Computed values

vdW-DF-cx predicts that 4H-silver (+1.2% (0001) biaxial strain) (remark: doubtful) has an energy relative to the unstrained structure of 2.582 meV atom⁻¹.

DFT-PBEsol gives β-cobalt ([110] axis strained uniaxially by -1%) an atomic volume of 10.3 Å^3/atom. Measurements on unstrained Co (Fm-3m) find a volume of 11.17 Å³/atom (diffraction).

DFT-r2SCAN predicts that rhombohedral Hf2CN in R-3m, no. 166 (+1% (11-20) biaxial strain) has a lattice parameter c of 16.02 Å, a crystallographic density Dx of 13.08 g/cm³, an avg. NN distance rNN of 2.287 Å, a minimum distance from C to its nearest neighbors of 2.281 Å, a longest C–neighbour distance in the first coordination sphere of 2.293 Å and an εzz (z normal to the (11-20) plane) of -0.500 %.

DFT (LDA) gives cubic LaPb3 in Pm-3m, no. 221 (cell parameters taken from LaIn3) (remark: doubtful) a ⟨vF⟩ of 5.860 10⁵ m/s.

DFT-PBEsol predicts that monoclinic In2SnSiO7 in Cm, no. 8 has a Sn-site bond length averaged over the 4 nearest neighbours of 1.968 Å.

DFT-PBEsol gives a sheet of HfZrSe4 (+1.6% biaxial strain in its plane) an electron affinity χ of 5.09 eV.

DFT-PBEsol gives Li4Rh2HgPb in R3m a crystallographic density Dx of 8.586 g/cm³, an avg. NN distance rNN of 2.668 Å, an a-axis length of 4.441 Å, a lattice parameter c of 21.79 Å and a Hg-site bond length averaged over the 8 nearest neighbours of 2.709 Å.

DFT-PBEsol predicts that ScTaO2S2 in R-3m has a formation enthalpy of -1.79 eV/atom.

DFT-HSE06 predicts that hexagonal ordered Si0.5Sn0.5 in P63mc, no. 186 has a calculated direct band gap of 0.729 eV.

MACE-MPA-0 (machine-learned potential) predicts that cubic perovskite barium zirconate (+4.5% (001) biaxial strain) has an atomic volume of 16.5 Å^3/atom. In experiments on unstrained BaZrO3 (Pm-3m), the volume is 14.73 Å³/atom (diffraction).

DFT-r2SCAN predicts that cubic ordered PbSn0.75Ge0.25 in P-43m, no. 215 has a calculated VBM–CBM gap of 0.00 eV.

GW (G0W0@PBE) predicts that demicheleite-(Cl) (BiSCl) in Pnma has a calculated direct band gap of 2.566 eV. In the lab, it shows a band gap of 1.89 eV (experimental value quoted from Springer Materials).

DFT-PBE gives cubic CaMgS2 in Fd-3m, no. 227 a calculated VBM–CBM gap of 2.68 eV.

r2SCAN+D3(BJ) gives CdHgTe2 in P-4m2 an elastic stiffness coefficient c33 of 52.84 GPa, an elastic stiffness coefficient c44 of 19.89 GPa, a Hill-averaged Poisson ratio of 0.355, a polycrystalline longitudinal sound velocity of 3.008 km/s, a vt (polycrystal) of 1.427 km/s and a θD from elastic constants of 146.3 K.

DFT-PBE gives monoclinic ordered TiSi0.75Ge0.25 in P2/m, no. 10 ((001) plane strained biaxially by +1%, remaining dimensions unchanged) a density of states within about 0.2 eV of the Fermi energy of 0.559 states/eV per atom, an energy relative to the unstrained structure of 1.705 meV atom⁻¹ and an average in-plane stress (tensile positive) of 2.575 GPa.

SevenNet-l3i5 (machine-learned potential) gives trigonal Rb3As5O9 in P31m, no. 157 (remark: without LO-TO splitting) a highest Γ-point phonon frequency of 803 1/cm.

DFT-PBEsol predicts that Y2GeO5 in C2/c (+1.2% biaxial strain in the (100) plane) has an a-axis length of 14.76 Å, a b lattice parameter of 6.881 Å, a lattice parameter c of 10.52 Å, a crystallographic density Dx of 4.847 g/cm³, an avg. NN distance rNN of 1.921 Å and a minimum distance from Y to its nearest neighbors of 2.196 Å. In the lab, Y2GeO5 (C2/c) shows b = 6.829 Å (300 K, powder XRD, on the paper's own axes). In the lab, unstrained Y2GeO5 (phase not stated) shows a density of 4.83 g/cm³.

DFT-r2SCAN gives orthorhombic tridymite (silica) in C2221, no. 20 (under uniaxial strain of +4.5% in the [010] direction, other dimensions fixed) a CBM effective mass of 0.56 m0. Experiment gives SiO2 (amorphous) an electron mass of 0.5 m_e (film, tunnelling effective mass, thermally grown thin oxide, Fowler-Nordheim tunnelling).

DFT-PBEsol predicts that monoclinic AuCu3Sn4 in C2/m, no. 12 (+0.8% (001) biaxial strain) has a longest Cu–neighbour distance in the first coordination sphere of 2.781 Å and an εzz (z normal to the (001) plane) of -0.691 %.

DFT-PBE predicts that Zn2NF in P-4m2 (at 5 GPa) has a density of states within about 0.2 eV of the Fermi energy of 0.099 states/eV per atom.

DFT-PBEsol predicts that MgZnO2 in Pmc21 has an a-axis length of 3.270 Å, a b lattice parameter of 5.609 Å, a lattice parameter c of 5.157 Å, a crystallographic density Dx of 4.273 g/cm³ and an avg. NN distance rNN of 1.966 Å.

PBE+D3(BJ) predicts that triclinic ordered Sb2Se0.5Te2.5 in P1, no. 1 (remark: doubtful: it relaxed to a cell whose proportions differ from the given one's by over 8%; without LO-TO splitting) has a highest Γ-point phonon frequency of 174 1/cm.

GFN1-xTB (tight binding) gives monoclinic ordered InP0.5As0.5 in Pm, no. 6 (remark: without LO-TO splitting) a highest Γ-point phonon frequency of 335 1/cm.

PET-OMAD-S+D3(BJ) (machine-learned potential) predicts that hexagonal WMoS2Se2 in P-6m2, no. 187 has a lowest optical phonon frequency at Γ (imaginary shown as negative) of 36.49 1/cm.

DFT-r2SCAN gives monoclinic HfMo2Cr in P2/m, no. 10 a density of states within about 0.2 eV of the Fermi energy of 0.824 states/eV per atom and a ⟨vF⟩ of 4.537 10⁵ m/s.

DFT-PBE predicts that trigonal In3NPAs in P3m1, no. 156 ([0001] axis strained uniaxially by +1.5%) has an average lateral strain of -0.401 %.

WC predicts that cubic perovskite BiAlO3 in Pm-3m (started as Pm-3m) has an atomic volume of 10.6 Å^3/atom.

PBE+D3(BJ) gives rubidium-intercalated graphite (RbC8) (remark: doubtful) a density of states within about 0.4 eV of the Fermi energy of 0.182 states/eV per atom.

DFT-PBEsol predicts that orthorhombic InBPAs in Ima2, no. 46 has a crystallographic density Dx of 5.126 g/cm³, an avg. NN distance rNN of 2.194 Å, an a-axis length of 7.286 Å, a b lattice parameter of 7.286 Å and a lattice parameter c of 11.30 Å.

DFT-PBEsol gives anti-NiAs-type niobium nitride (at p = 5 GPa) a density of states within about 0.2 eV of the Fermi energy of 0.197 states/eV per atom and a ⟨vF⟩ of 4.865 10⁵ m/s.

SevenNet-0 (machine-learned potential) predicts that PbCdTe2 in I4/mcm has a lowest optical phonon frequency at Γ (imaginary shown as negative) of -49.26 1/cm.

DFT-PBE gives trigonal TaSi3C2Ge2 in P3m1, no. 156 (at p = 12 GPa) a density of states within about 0.2 eV of the Fermi energy of 0.380 states/eV per atom.